Simulation summary

We ran PBEsol on CuAu-ordered Ga2AsSb [P-4m2] (+2% biaxial strain in the (001) plane) and found that its strain energy is 5.471 meV per atom and its average in-plane normal stress (+ tensile, − compressive) is 1.728 GPa.

We ran PBE+U on Sr2MnOF6 [Cc] and found that its magnetization M is 0.3 Bohr magnetons per atom.

When an isolated sheet of MnTiCl6 (isotropic in-plane strain of +1.2%) is calculated with PBEsol, the magnetization M is 0.6 Bohr magnetons per atom.

We ran BLYP on VNi2AlO6 [R3] and found that its largest atomic spin magnetic moment is 1.490 Bohr magnetons.

We ran MACE-MPA-0+D3(BJ) (machine-learned potential) on CsBr [F-43m] and found that its atomic volume is 66 Å^3/atom.

We ran r2SCAN on hexagonal indium nitride (remark: doubtful: so small a gap may close between the k-points) and found that its calculated band gap is 0.1 eV. As measured, it has a band gap of 0.7 eV (approximate).

When Sr6N2BiSb [Fm-3m] is calculated with r2SCAN, the bulk elastic modulus is 49 GPa.

We ran AM05 on MnVP2 [Pmn21] ([100] axis strained uniaxially by -2%) and found that its DOS within ~0.2 eV of E_F is 0.796 states/eV per atom, its strain energy is 3.353 meV per atom and its uniaxial stress σ (positive in tension) is -4.061 GPa.

When zirconium germanate [I-4m2] is calculated with PBE, the atomic volume is 13 Å^3/atom. Experimentally, ZrGeO4 (I41/a) has a volume of 10.41 Å³/atom (diffraction).

When NiFe [R-3m] is calculated with PBE, the atomic volume is 11 Å^3/atom. As measured, NiFe (P4/mmm) has a volume of 11.49 Å³/atom (diffraction).

When Mg2CdZnSe4 [Pm] is calculated with r²SCAN+D3(BJ), the formation energy from the elements is -1.1 eV/atom.

When TaVS5 [Cmmm] is calculated with LDA, the DOS within ~0.4 eV of E_F is 0.604 states/eV per atom.